First-principles data

PET-OMat-S (machine-learned potential) predicts that rhombohedral InGa<sub>3</sub>N<sub>2</sub>As<sub>2</sub> (R3m) (remark: without LO-TO splitting) has a highest-frequency Γ mode without LO–TO splitting of 516 cm-1.

SCAN gives hexagonal Ti<sub>4</sub>AlAsN<sub>2</sub> (P-6m2) a ΔH<sub>f</sub> of -1.36 eV atom⁻¹.

CHGNet 0.3.0 (machine-learned potential) predicts that tetragonal CoPd<sub>3</sub> (P4/mmm) (ε<sub>biax</sub> = +2% in the (001) plane) has a lowest optical-branch frequency at the BZ center (negative for an imaginary mode) of 73.01 cm-1.

rMS-RPBEl gives kotulskite (PdTe) (P63/mmc) (+2.4% biaxial strain in the (10-10) plane) a volume of 21.6 A^3/atom. In the lab, unstrained PdTe (P63/mmc) shows a volume of 21.17 Å³/atom (diffraction).

PET-OMat-S (machine-learned potential) gives tetragonal HfPd<sub>2</sub>Ag (I4/mmm) a G<sub>VRH</sub> of 64.71 GPa, a VRH Young's modulus of 170.7 GPa, an elastic stiffness c11 of 203.5 GPa, an elastic stiffness c12 of 125.9 GPa, an elastic stiffness c13 of 133.1 GPa and an elastic stiffness c33 of 225.6 GPa.

DFT-PBEsol gives cubic MgYPt<sub>2</sub> (Fm-3m) a bulk elastic modulus of 122 GPa.

HSE06+D3(BJ) predicts that AuCdI3 (C2/m) (remark: without LO-TO splitting) has a highest-frequency Γ mode without LO–TO splitting of 151 cm-1.

DD-r2SCANH predicts that defect chalcopyrite cadmium indium telluride (under an applied pressure of 3 GPa) has a calculated smallest direct gap of 1.881 eV. Measurements on CdIn2Te4 (I-4) at ambient pressure find a smallest direct gap of 1.25 eV.

DFT-PBEsol gives orthorhombic CaPdAg (Imma) a speed of sound (longitudinal, polycrystalline) of 4.359 km/s, a v<sub>t</sub> (polycrystal) of 2.253 km/s and a Debye temperature from elastic constants of 278.7 K.

spline MEAM (force field) gives BC8 silicon (+1.5% equibiaxial strain in (110), other strain components zero) a lowest optical-branch frequency at the BZ center (negative for an imaginary mode) of -80.95 cm-1.

WC gives monoclinic SrCaO<sub>4</sub> (C2) (ε<sub>biax</sub> = -1.5% in the (001) plane) a calculated energy gap of 2.81 eV.

MACE-MPA-0 (machine-learned potential) predicts that rhombohedral Y<sub>6</sub>NbSe<sub>12</sub> (R-3) has an elastic stiffness c44 of 15.81 GPa, a Poisson's ratio ν<sub>H</sub> in the Hill approximation of 0.363, a speed of sound (longitudinal, polycrystalline) of 3.426 km/s, a v<sub>t</sub> (polycrystal) of 1.586 km/s and a Debye temperature from elastic constants of 177.2 K.

AK13 gives monoclinic GaInP<sub>2</sub> (C2/m) an ε<sub>∞</sub> (isotropic average) of 9.830 and a static refractive index n(0) averaged over directions of 3.135.

DFT-PBEsol gives YAu4In (Cmmm) (remark: without LO-TO splitting) a highest-frequency Γ mode without LO–TO splitting of 181 cm-1.

MACE-MPA-0 (machine-learned potential) gives monoclinic Cd<sub>3</sub>Ga<sub>3</sub>Sb<sub>3</sub>SeS<sub>2</sub> (Cm) a bulk elastic modulus of 46 GPa.

OFR2 gives TiRhPt (P63/mmc) a ΔH<sub>f</sub> of -0.81 eV atom⁻¹.

DFT-r2SCAN gives monoclinic VAu<sub>5</sub> (P2/m) (ε<sub>biax</sub> = +1.5% in the (001) plane) a d<sub>max</sub> from V to its first coordination shell of 2.948 Å and a strain component in the direction normal to (001) of -2.211 %.

MN15-L predicts that luzonite-type InGa<sub>3</sub>N<sub>4</sub> (uniaxial strain ε = +2% along [110]) has a calculated energy gap of 1.18 eV. When In0.25Ga0.75N (alloy, wurtzite, P63mc) is measured, the band gap is 2.71 eV (film, spectroscopic ellipsometry).

DFT-HSE06 predicts that monoclinic In<sub>5</sub>GaAs<sub>2</sub>P<sub>2</sub>Sb<sub>2</sub> (C2) has a conduction-band effective mass of 0.04 m_e.

rMS-RPBEl gives Zr4RhCu (Cmmm) a volume of 19.3 A^3/atom.

DFT-HSE06 gives MnReIr10 (C2/m) a ΔH<sub>f</sub> of -0.15 eV atom⁻¹.

r2SCAN+SOC gives trigonal In<sub>5</sub>AlN<sub>6</sub> (P3m1) a volume of 14.7 A^3/atom.

PET-MAD-S 1.6 (machine-learned potential) predicts that tetragonal TiNb<sub>2</sub>Si<sub>2</sub> (P4/mbm) has a bulk elastic modulus of 159 GPa.

DFT-HSE06 gives tetragonal ScInAl<sub>2</sub>N<sub>4</sub> (P-4m2) (under an applied pressure of 15 GPa) a calculated smallest direct gap of 3.612 eV.